WC predicts that CaNiSi2O6 clinopyroxene has a net magnetization of 0.2 μ_B/atom. r2SCAN predicts that monoclinic InGa2AlO6 (space group Cm, #8) has an electron effective mass m* of 0.28 mₑ. B3LYP gives cubic LaPbAlTiO6 (space group F-43m, #216) a computed band gap of 4.2 eV. Tersoff (force field) gives hexagonal GaN (uniaxially strained by +0.5% along [11-20]) an energy difference ΔE with respect to the unstrained lattice of 0.231 meV atom⁻¹ and a uniaxial stress (tension positive) of 1.315 GPa. PBE gives HfTi4N5 (space group Immm) (at 16 GPa) a unit-cell edge length a of 2.998 Å, a lattice parameter b of 4.247 Å, a c lattice constant of 15.00 Å, a density of 7.650 g/cm3, a mean distance to the closest neighbouring atom of 2.096 Å and a shortest N–neighbor distance in the first coordination shell of 2.083 Å. LDA gives NiCu (space group P-6m2) (remark: doubtful) a DOS near E_F (about ±0.2 eV) of 0.776 states/eV per atom. GFN1-xTB (tight binding) gives gamma-CuI (space group F-43m, #216) (external pressure of 4 GPa) a computed minimum direct band gap of 2.781 eV. When CuI (zincblende, F-43m) at ambient pressure is measured, the band gap is 3.1 eV. PBE gives hexagonal Ti5Sn3 (space group P6_3/mcm, #193) ((0001) biaxial strain, ε = +1.2%) a perpendicular strain ε_⊥ along the (0001) normal of -0.511 %. LAK predicts that rhombohedral Mg4ZnO5 (space group R-3m, #166) (remark: doubtful: it includes the strain energy of another functional's geometry) has a formation energy from the elements of -2.7 eV atom⁻¹. Stillinger-Weber (force field) predicts that Zn2SSe (space group P3m1) (-0.8% biaxial strain in the (0001) plane) has a volume per atom of 21 Å^3/atom. PBEsol predicts that TaMo2CrN4 (space group P3m1) (remark: doubtful) has a unit-cell edge length a of 2.839 Å, a c lattice constant of 11.01 Å, a density of 10.39 g/cm3, a mean distance to the closest neighbouring atom of 2.123 Å, a shortest Mo–neighbor distance in the first coordination shell of 2.130 Å and a maximum first-shell Mo–neighbour separation r_max of 2.205 Å. PBE gives Ni2Si (space group I4/mmm) a formation energy from the elements of -0.4 eV atom⁻¹. In the lab, Ni2Si (δ, orthorhombic, Pnma) shows a formation enthalpy of -33.6 kcal/mol. MACE-MPA-0 (machine-learned potential) predicts that layered perovskite KLaTiO4 has a volume per atom of 15 Å^3/atom. In the lab, it shows a volume of 14.20 Å³/atom (298 K, diffraction). LDA gives trigonal Y2Bi2PCl (space group P3m1, #156) (remark: doubtful: it includes the strain energy of another functional's geometry) a formation energy from the elements of -0.8 eV atom⁻¹. PBEsol gives GaScN2 (space group P3m1) a static dielectric constant κ of 13. PBE gives V3MnP3 (space group C2/m) a maximum site-projected spin moment of 1.160 μB. HSE06 gives a sheet of ZnCl2 an ionization energy of 8.9 eV. r2SCAN gives monoclinic Mg2CdZn5O8 (space group Cm, #8) ((001) biaxial strain, ε = -1%) a unit-cell edge length a of 21.61 Å, a lattice parameter b of 3.254 Å, a c lattice constant of 5.769 Å, a density of 5.213 g/cm3, a mean distance to the closest neighbouring atom of 1.977 Å and a shortest O–neighbor distance in the first coordination shell of 1.928 Å. PBEsol gives berlinite (AlPO4) (space group P3121) a volume per atom of 13 Å^3/atom. In the lab, it shows a volume of 12.89 Å³/atom (diffraction). r2SCAN predicts that monoclinic BaPbZr2O6 (space group Cm, #8) has a formation energy from the elements of -3.2 eV atom⁻¹. rev-vdW-DF2 predicts that tetragonal NbP (space group I4_1md, #109) has a bulk modulus K of 190 GPa. Experiment gives it a bulk modulus of 207 GPa (synchrotron XRD in a diamond anvil cell). PBE predicts that monoclinic AuCuSn2 (space group C2/m, #12) has a formation energy from the elements of -0.1 eV atom⁻¹. rSCAN predicts that ScGa3N4 (space group Pm-3m) has a volume per atom of 10 Å^3/atom. PBE+D3 gives cubic LaAs (space group F-43m, #216) a Hill shear modulus of 3.26 GPa, an aggregate Young's modulus Y (VRH) of 9.54 GPa and a relative energy (rocksalt phase = 0) of 543.2 meV atom⁻¹. PBE gives wurtzite SnC (space group P6_3mc, #186) a volume per atom of 17 Å^3/atom. PBEsol predicts that LiRhIn2 (space group Fm-3m) has a volume per atom of 17 Å^3/atom. LDA predicts that trigonal AlYO3 (space group P3m1, #156) has a static dielectric constant κ of 14. In experiments on AlYO3 (Pnma), the static permittivity is 15.7 (at microwave frequency). optB88-vdW predicts that hexagonal close-packed Ru ((0001) biaxial strain, ε = -0.5%) has a volume per atom of 14 Å^3/atom. When unstrained Ru (P63/mmc) is measured, the volume is 13.55 Å³/atom (diffraction). PBE predicts that a sheet of Pt2SSe2Te (remark: doubtful) has an electron affinity χ of 4.9 eV. r2SCAN predicts that tetragonal Zn3Sb2 (space group P4_2/nmc, #137) has a DOS near E_F (about ±0.4 eV) of 0.095 states/eV per atom. LDA gives 1T-HfSe2 (remark: doubtful: the gap is so narrow that the bands may be crossed or inverted) a computed band gap of 0.0 eV. In the lab, it shows a band gap of 1.13 eV (1T octahedral layered). LDA gives trigonal PtS2 (space group P-3m1, #164) a volume per atom of 17 Å^3/atom. Experiment gives it a volume of 18.26 Å³/atom (diffraction).